{"formula": "MgCdSSe", "sg": "Pmm2", "xc": "HSE06", "computed smallest direct gap [eV]": 2.632}
{"formula": "TiMnRhGe", "sg": "F-43m", "case": "under biaxial strain of -0.8% in the (001) plane", "xc": "HSE06", "computed smallest direct gap [eV]": 1.465, "energy relative to the unstrained cell [meV/atom]": 2.286, "mean in-plane stress, positive in tension [GPa]": -3.553}
{"formula": "dialuminum triselenide", "sg": "Cc", "case": "under biaxial strain of +1% in the (001) plane", "xc": "HSE06", "computed smallest direct gap [eV]": 2.913, "energy relative to the unstrained cell [meV/atom]": 0.908, "mean in-plane stress, positive in tension [GPa]": 0.555, "experiment": "unstrained Al2Se3 (α, monoclinic, Cc): band gap = 3.1 eV"}
{"formula": "magnesium carbodiimide", "sg": "R-3m", "case": "+2% biaxial strain in (11-20), no Poisson relaxation", "xc": "HSE06", "computed smallest direct gap [eV]": 5.864}
{"formula": "CaLa2SnO6", "sg": "R3", "xc": "r2SCAN", "computed smallest direct gap [eV]": 4.871}
{"formula": "BaBeGeO4", "sg": "Cm", "case": "in the BaBeSiO4 lattice", "xc": "MGGAC", "computed smallest direct gap [eV]": 5.203}
{"formula": "Ba4H4At3Cl", "sg": "I4mm", "xc": "r2SCAN", "computed smallest direct gap [eV]": 3.402}
{"formula": "geikielite (magnesium titanium trioxide)", "case": "under uniaxial strain of -4.5% in the [0001] direction", "xc": "vdW-DF-cx", "computed smallest direct gap [eV]": 3.642, "experiment": "unstrained MgTiO3 (geikielite, R-3): band gap = 3.7 eV"}
{"formula": "MgSb4O8", "sg": "P-1", "xc": "SCAN0", "computed smallest direct gap [eV]": 3.813}
{"formula": "wurtzite zinc monoxide", "sg": "P6_3mc", "case": "under biaxial strain of +0.8% in the (11-20) plane", "xc": "HSE06", "computed smallest direct gap [eV]": 2.292, "experiment": "unstrained ZnO (wurtzite, P63mc): band gap = 3.37 eV (bulk)"}
{"formula": "zinc(II) sulfide", "sg": "P3m1", "xc": "LDA", "computed smallest direct gap [eV]": 1.849, "experiment": "ZnS (β, zincblende, F-43m): band gap = 3.84 eV"}
{"formula": "chalcopyrite silver aluminum disulfide", "case": "under biaxial strain of +1.2% in the (001) plane", "xc": "DD-PBE0", "computed smallest direct gap [eV]": 3.231, "experiment": "unstrained AgAlS2 (I-42d): band gap = 3.13 eV (single crystal, room-temperature gap)"}
{"formula": "Al7P5As2", "sg": "R3m", "xc": "r2SCAN+SOC", "computed smallest direct gap [eV]": 2.576}
{"formula": "CsTlO2", "sg": "R-3m", "case": "-2.25% biaxial strain in (0001), no Poisson relaxation", "xc": "HSE06", "computed smallest direct gap [eV]": 2.533}
{"formula": "B3Al2P2Sb3", "sg": "R3m", "xc": "HSE06", "computed smallest direct gap [eV]": 2.074, "hole mass (harmonic mean over directions) [m_e]": 0.293}
{"formula": "Na2Mg2PSb", "sg": "P4mm", "xc": "TPSS", "computed smallest direct gap [eV]": 0.963}
{"formula": "BaSrCa2Sb2O", "sg": "I4mm", "case": "-3.6% biaxial strain in the (001) plane", "xc": "WC", "computed smallest direct gap [eV]": 0.468}
{"formula": "Na2BaSiTe4", "sg": "I-42m", "case": "in the Na2BaSiSe4 lattice", "xc": "r2SCAN", "computed smallest direct gap [eV]": 1.072}
{"formula": "B4PAsSb2", "sg": "I-42m", "case": "under biaxial strain of +1.5% in the (001) plane", "xc": "TM", "computed smallest direct gap [eV]": 0.655}
{"formula": "BaSbO3", "sg": "R-3", "case": "-1.5% biaxial strain in the (11-20) plane", "xc": "HSE06", "computed smallest direct gap [eV]": 2.797, "energy relative to the unstrained cell [meV/atom]": 4.550, "mean in-plane stress, positive in tension [GPa]": -3.390, "experiment": "unstrained BaSbO3 (breathing-distorted cubic perovskite, Fm-3m): smallest direct gap = 2.54 eV (powder, 300 K, diffuse reflectance spectroscopy)"}
{"formula": "Pb4MgSe2Te3", "sg": "R3m", "xc": "HSE06", "computed smallest direct gap [eV]": 1.025}
{"formula": "NaInS2", "sg": "C2", "xc": "LDA", "computed smallest direct gap [eV]": 1.366}
{"formula": "HfZr2S5Se", "sg": "P3m1", "xc": "mBEEF", "computed smallest direct gap [eV]": 1.456}
{"formula": "Li2YAlO4", "sg": "I-42m", "xc": "evGW0@r2SCAN", "computed smallest direct gap [eV]": 7.794}